DFT results

1. Al2PSb in P-4m2, #115, +2% uniaxial strain along [100]: GW (G0W0@PBE) calculated bandgap energy 1.1 eV
2. zinc telluride: mBJ calculated bandgap energy 2.6 eV [measured: band gap = 2.25 eV (sphalerite, at Γ)]
3. CSiW in I4mm, #107: r²SCAN formation enthalpy 0.5 eV atom⁻¹
4. titanium vanadium carbide TiVC2 in P-4m2, #115, on the lattice of TiSiC2: PBE DOS within ~0.2 eV of EF 0.467 states/eV per atom, Fermi-surface average of vF 3.906 10⁵ m/s
5. NiAs-type CuSn, at 2 GPa: vdW-DF-cx cell volume per atom 18 Å³/atom [measured: CuSn (P63/mmc) at ambient pressure: volume = 19.33 Å³/atom (diffraction)]
6. silicon carbide in P3m1, #156, +2% uniaxial strain along [1-100]: PET-OMAD-S (machine-learned potential) cell volume per atom 11 Å³/atom [measured: unstrained SiC (R3m): volume = 10.35 Å³/atom (diffraction)]
7. hafnium titanium nitride HfTi3N4 in Pm-3m, #221: PBEsol B0 294 GPa
8. half-Heusler titanium cobalt antimonide in F-43m, #216, +2.4% biaxial strain in the (001) plane: HSE06 calculated bandgap energy 1.3 eV